Computed values

Crystal	Symmetry	System	Functional	Remark	Result	measured
MgSnS3	P1	-	PBEsol	doubtful: it relaxed to a cell whose proportions differ from the given one's by over 8%	electron effective mass m* 0.17 m0	-
vanadium manganese nickel oxide (V₄Mn₂Ni₃O₁₈)	P1̄	-	PBE+U	-	highest spin moment of any atom 3.140 μB	-
molybdenum tin sulfide (Mo₃SnS₈)	-	ultrathin sheet	PBE+D3(BJ)	-	N(E) within ~0.2 eV of E_F 0.443 states/eV per atom	-
magnesium beryllium oxide (MgBe₃O₄)	P3m1	-	PBE	-	average volume per atom 8.3 A^3/atom	-
WGeSi	Amm2	+1% axial strain in the [010] direction	r2SCAN	-	a 9.246 Å; length of lattice vector b 4.671 Å; lattice parameter c 7.971 Å; ρ 10.98 g/cm³; mean nearest-neighbour distance 2.612 Å; minimum distance from Ge to its nearest neighbors 2.597 Å	-
wurtzite aluminium antimonide	-	-	RPBE	-	average volume per atom 30.9 A^3/atom	AlSb (F-43m): volume 28.86 Å³/atom (diffraction)
B2 CoGa	Pm-3m	-	r2SCAN	-	average volume per atom 11.5 A^3/atom	volume 11.98 Å³/atom (diffraction)
strontium zirconium tin oxide (Sr₂ZrSnO₆)	P4/mmm	-	HSE06	-	theoretical min. direct gap 4.441 eV	-